First-principles data

HSE06 gives cubic CsPbCl3 (space group Pm-3m) an E_f of -1.62 eV atom⁻¹.

revPBE+D3 gives Be2SiO4 (space group R-3) an E_f of -2.67 eV atom⁻¹. Experiment gives it a formation enthalpy of -3.134 eV/atom (298 K).

PBE gives CsTi3Bi5 (space group No. 191) an average volume per atom of 32.5 Å^3/atom.

BLYP gives KEuSiS4 (space group No. 4) an average volume per atom of 28.7 Å^3/atom. In experiments on it, the volume is 24.64 Å³/atom (170 K, diffraction).

PBE0 gives lanthanum dititanate (space group No. 4) (remark: of the electrons alone, at long wavelengths) a real part of the refractive index of 2.16 and a birefringence magnitude of 0.0862.

rVV10 gives Cs2MgGe3Se8 (space group No. 19) a cell parameter a of 7.730 angstrom, a unit-cell edge length b of 12.544 angstrom and a unit-cell parameter c of 18.110 angstrom. Measurements on Cs2MgGe3Se8 (P212121) find a = 7.663, b = 12.724, c = 17.772 Å (293 K, diffraction, on the paper's own axes).

r²SCAN+rVV10 predicts that Ba2GdInTe5 (space group Cmc21) (remark: in its own antiferromagnetic order) has a magnetic moment of 0.00 μB per atom.

PBEsol-1/2 predicts that B1 argentous fluoride (r2SCAN-optimized structure) has a computed Eg^dir of 3.11 eV. In experiments on AgF (Fm-3m), the smallest direct gap is 4.63 eV (single crystal, direct transition at zone centre).

r²SCAN0 predicts that D8m pentamolybdenum trisilicide has a magnetic moment of 0.14 μB per atom.

r²SCAN+D3 predicts that rutile NiF2 (space group P42/mnm) has a c33 of 226 GPa, a c44 of 44.5 GPa and a c66 of 106 GPa. In experiments on NiF2 (P42/mnm), the C33 is 220.8 GPa (300 K, ultrasonic pulse superposition), the C44 is 46.5 GPa (300 K, ultrasonic pulse superposition) and the C66 is 99.4 GPa (300 K, ultrasonic pulse superposition).

r²SCAN, at 300 K with vibrations predicts that scheelite-type calcium molybdenum oxide (space group No. 88) has an average volume per atom of 13.2 Å^3/atom. Measurements on CaMoO4 (I41/a) find a volume of 12.99 Å³/atom (298 K, diffraction).

HSE06+D3 predicts that alpha-BeH2 (space group Ibam) has a c33 of 102 GPa, a c44 of 35.2 GPa and a c66 of 29.0 GPa.

HSEsol gives orthorhombic lead hafnium oxide (space group No. 55) a c33 of 272 GPa, a c44 of 79.9 GPa and a c66 of 90.7 GPa.

MS2 predicts that Cu2CdSiS4 (space group Pmn21) has a cell parameter a of 7.609 angstrom, a unit-cell edge length b of 6.423 angstrom and a unit-cell parameter c of 6.236 angstrom. Experiment gives it a = 7.6, b = 6.48, c = 6.25 Å (diffraction, on the paper's own axes).

r²SCAN gives NaSi3BO8 (space group P-1) an average volume per atom of 11.3 Å^3/atom. Experimentally, it has a volume of 11.33 Å³/atom (diffraction).

RPBE gives dipotassium monosulfide (space group No. 225) a cell parameter a of 7.624 angstrom. In the lab, it shows a = 7.39 Å (fluorite, X-ray diffraction).

HSE06 gives Rb3Sb2Br9 (space group No. 164) a computed Eg^dir of 2.52 eV. Experiment gives it an optical gap of 2.48 eV (at an unstated temperature).

PBE+D3 gives perovskite KCoF3 (space group Pm-3m) (remark: the highest polar mode's) an ωTO(Γ) of 402 1/cm.

r²SCAN+D3 gives spessartine (Mn3Al2Si3O12) (remark: D3 may have made this false) a cell parameter a of 11.569 angstrom. In the lab, it shows a = 11.62 Å (291.9 K, X-ray powder diffraction at 18.7 °C).

r²SCAN+rVV10 gives Ti2InC (space group P63/mmc) a c33 of 274 GPa, a c44 of 96.5 GPa and a c66 of 120 GPa.

optB86b-vdW predicts that σ-Ta2Al (space group P42/mnm) has a cell parameter a of 9.886 angstrom and a unit-cell parameter c of 5.187 angstrom. As measured, Ta2Al (P42/mnm) has a = 9.828, c = 5.232 Å (Nb2Al type).

revPBE gives A15 Zr3Au (space group No. 223) an E_f of -0.35 eV atom⁻¹.

optB88-vdW predicts that osmium ditelluride (space group No. 205) has a computed band gap of 0.00 eV.

vdW-DF3-opt2 gives K2Ca(CO3)2 (space group No. 166) an E_f of -2.17 eV atom⁻¹.